Computed values

Within mBJ, CdZn2SSe2 (Cm) is found to have a calculated E_g of 2.40 eV.
Experimentally, unstrained LiCl (Fm-3m) has an optical gap of 8.6 eV (lowest absorption peak). rock-salt LiCl (+1% (001) biaxial strain) was studied in GW (G0W0@LDA), where its calculated E_g equals 9.10 eV.
Within HSE06, a sheet of GeSb2Te4 (remark: doubtful: the step to a band edge, which was taken from another method's bands, may not hold here) is found to have a calculated E_g of 0.50 eV.
Within PBEsol, In2Si2O7 (C2/m) is found to have a calculated E_g of 2.85 eV.
K2Pb2Se5 (C2/c) (constrained to the K2Sn2Se5 lattice) was studied in LDA, where its calculated E_g equals 0.00 eV.
scheelite CaWO4 ((001) biaxial strain, ε_∥ = -3%, ε_⊥ = 0) was studied in HSE06@PBE, where its calculated E_g equals 5.83 eV.
Within PBEsol, Hf4C3Si (P63/mmc) (constrained to the Ta4C3Si lattice) is found to have a calculated E_g of 0.00 eV.
In the lab, TaSnS2 (P63/mmc) shows a band gap of 0 eV (a metal, no gap). Within revTPSS, TaSnS2 (P63/mmc) is found to have a calculated E_g of 0.00 eV.
Within r2SCAN, Pb2ZnS2Se (Cm) is found to have a calculated E_g of 0.97 eV.
ordered Al0.5Ga0.5N (P3m1) was studied in GW (G0W0@PBE), where its calculated E_g equals 4.31 eV.
ordered Hf0.75Zr0.25O2 (P-4m2) (+2.4% (001) biaxial strain) was studied in PBE0@PBE, where its calculated E_g equals 6.64 eV.
In experiments on SiC (F-43m), the band gap is 2.2 eV (3C, bulk). 3C-SiC (F-43m) was studied in HSE06@PBE, where its calculated E_g equals 2.30 eV.
Li2TaNbO6 (R-3) (-2% (10-10) biaxial strain) was studied in HSE06@PBE, where its calculated E_g equals 4.75 eV.
WReSe4 (Cm) (-0.8% biaxial strain in the (100) plane) was studied in PBE+D3(BJ), where its calculated E_g equals 0.00 eV.
Experimentally, Al1.5Ga0.5O3 (alloy, R-3c) has a band gap of 7.88 eV (film, XPS energy-loss onset). ordered Al1.5Ga0.5O3 (R3) was studied in LDA, where its calculated E_g equals 4.47 eV.
Within PBE, PdCoOS (R3m) (-2% (11-20) biaxial strain) is found to have a calculated E_g of 0.00 eV.
Within PBE, α-NaAlO2 (R-3m) is found to have a calculated E_g of 4.74 eV.
Within PBEsol, Ti3SiO8 (Cmmm) (+3.6% [010]/[100] shear strain) is found to have a calculated E_g of 1.57 eV.
In the lab, CuAl0.5Ga0.5O2 (alloy, R-3m) shows a band gap of 2.84 eV (optical absorption). Within GW (G0W0@PBE), Cu2GaAlO4 (P2/m) is found to have a calculated E_g of 2.61 eV.
Within PBE, CaZnO2 (P3m1) is found to have a calculated E_g of 1.68 eV.
Within LDA, CaZrCo4Si4 (C2/m) (uniaxial strain ∥ [010]: -0.75%) is found to have a calculated E_g of 0.00 eV.
Experimentally, unstrained BN (phase not stated) has a band gap of 6.4 eV (300 K, indirect). Within non-SCC DFTB (tight binding), w-BN (P63mc) (-1.5% biaxial strain in the (0001) plane) is found to have a calculated E_g of 8.56 eV.
YAlS3 (R32) was studied in HSE06@PBE, where its calculated E_g equals 2.82 eV.
Within PBE, ordered Cs0.5K0.5F (R-3m) is found to have a calculated E_g of 5.62 eV.
Within PBE+D3(BJ), ordered Ge1.5Si1.5N4 (R3) (-2.4% (0001) biaxial strain) is found to have a calculated E_g of 3.20 eV.
CsKO (F-43m) (+1.6% (111) biaxial strain) was studied in PBE0, where its calculated E_g equals 3.85 eV.
MgZnI4 (P2/m) was studied in PBE+D3(BJ), where its calculated E_g equals 1.96 eV.
Experimentally, Ga0.8Al0.2N (alloy, wurtzite, P63mc) has a band gap of 3.88 eV (film, 295 K, optical transmission). Within PBEsol, ordered Ga0.8Al0.2N (R3m) (+3.38% [1-100]/[0001] shear strain) is found to have a calculated E_g of 1.99 eV.
Experiment gives Si3N4 (amorphous) at ambient pressure a band gap of 5.0 eV (298 K). willemite-II Si3N4 (at 20 GPa) was studied in r2SCAN, where its calculated E_g equals 4.87 eV.
Within rev-vdW-DF2, W4Re (R-3m) is found to have a calculated E_g of 0.00 eV.
As measured, HfO2 (P21/c) has a band gap of 5.8 eV (monoclinic). monoclinic HfO2 was studied in PBE, where its calculated E_g equals 4.17 eV.
CsAsF6 (R-3) was studied in PBE0, where its calculated E_g equals 8.22 eV.